Simulation summary

When tetragonal ordered Sc0.5In0.5N in P4/mmm is calculated with WC, the volume is 12.0 Å³/atom. When Mg2Zn2Se3Te in Cm is calculated with DFT (PBE), the hole mass (harmonic mean over directions) is 0.334 m_e. When BaTiO3 (Amm2) at ambient pressure is measured, the volume is 12.87 Å³/atom (diffraction). We ran DFT (PBEsol) on orthorhombic BaTiO3 (barium metatitanate) in Amm2 (at a pressure of 9 GPa) and found that its volume is 12.1 Å³/atom. When Cu2V3S6Te in P-62m is calculated with vdW-DF-cx, the computed band gap is 0.00 eV. We ran SevenNet-l3i5 (machine-learned potential) on tetragonal CaCoO2 in P4/mmm ([100] axis strained uniaxially by -1.6%) and found that its volume is 12.2 Å³/atom. When rhombohedral Nb2CSi in R-3m is calculated with PET-OMat-S (machine-learned potential) (remark: without LO-TO splitting), the highest zone-center phonon frequency is 621 cm-1. When Cr3Si-type Nb3Sb ([110] axis strained uniaxially by +2%) is calculated with RPBE (remark: doubtful), the density of states within about 0.2 eV of the Fermi level is 0.483 states/eV per atom. When tetragonal ordered NaCl0.75Br0.25 in I4/mmm (-0.75% (100) biaxial strain) is calculated with DFT (r2SCAN), the computed smallest direct gap is 5.542 eV. When tetragonal HfVO4 in P-42_1m (FM spin arrangement) is calculated with DFT (PBEsol), the lattice constant a is 4.662 Å, the lattice constant c is 6.064 Å, the density is 7.394 g/cm³ and the mean distance to the nearest neighbour is 1.935 Å. We ran DFT (PBE) on trigonal Ti2VSnSe8 in P-3m1 (-2.4% (0001) biaxial strain) and found that its density of states within about 0.4 eV of the Fermi level is 0.399 states/eV per atom, its spin polarisation near the Fermi level is 29.36 % and its largest spin moment on one atom is 1.515 μB. Experiment gives RbBr (Fm-3m) a volume of 40.65 Å³/atom (diffraction). When rock-salt rubidium bromide in Fm-3m is calculated with DFT (PBEsol), the volume is 40.1 Å³/atom. When a 2D form of GeBiSbTe4 (+3% uniaxial strain along the shortest lattice vector, other dimensions fixed) is calculated with DFT (PBEsol), the energy relative to the unstrained cell is 5.192 meV/atom and the uniaxial stress, positive in tension is 2.495 N/m. We ran DFT (PBEsol) on hexagonal K4PCl in P-6m2 and found that its density is 2.040 g/cm³, its mean distance to the nearest neighbour is 3.161 Å, its lattice constant a is 5.430 Å and its mean distance from the K site to its first shell of neighbours is 3.516 Å. When SnSi3Ge4 in Amm2 (+2.4% uniaxial strain along [010]) is calculated with DFT (PBEsol), the energy relative to the unstrained cell is 4.509 meV/atom and the uniaxial stress, positive in tension is 2.655 GPa. When trigonal Ga8N5P3 in P3m1 is calculated with SCAN, the density of states within about 0.4 eV of the Fermi level is 0.255 states/eV per atom. We ran HSE06@PBE on trigonal Mg2CdZnO4 in P3m1 (+1% (11-20) biaxial strain) and found that its computed band gap is 2.37 eV. When orthorhombic KAlHf2O6 in Amm2 is calculated with DFT (r2SCAN), the volume is 17.5 Å³/atom. We ran DFT (PBE) on hexagonal Ba3N in P6_3/mcm (+1% [0001] uniaxial strain, lateral dimensions fixed) and found that its density of states within about 0.2 eV of the Fermi level is 0.781 states/eV per atom, its energy relative to the unstrained cell is 0.614 meV/atom and its uniaxial stress, positive in tension is 0.501 GPa. When unstrained SiO2 (P6222) is measured, the volume is 13.23 Å³/atom (diffraction). We ran non-SCC DFTB (tight binding) on hexagonal SiO2 (silicon(IV) oxide) in P6_222 (-1% (10-10) biaxial strain) and found that its volume is 12.9 Å³/atom. When orthorhombic Zr2TiSiO8 in Cmm2 is calculated with mBJ, the hole mass (harmonic mean over directions) is 2.829 m_e. Experiment gives NbC (Fm-3m) a volume of 11.16 Å³/atom (diffraction). When hexagonal NbC (columbium carbide) in P6_3mc is calculated with PET-MAD-S 1.6 (machine-learned potential), the volume is 14.1 Å³/atom. As measured, PtO2 (P-3m1) has a density of 10.2 g/cm³. When cubic PtO2 (platinic oxide) in Fm-3m is calculated with DFT (r2SCAN) (remark: doubtful), the density is 11.98 g/cm³. We ran PET-OMat-S (machine-learned potential) on orthorhombic ordered Sn0.5Ge0.25Si0.25 in Pmm2 (-1% (001) biaxial strain) (remark: without LO-TO splitting) and found that its highest zone-center phonon frequency is 327 cm-1. When orthorhombic HfTaSi4 in Amm2 is calculated with DFT (r2SCAN) (remark: doubtful: it includes the strain energy of another functional's geometry), the formation energy is -0.38 eV/atom.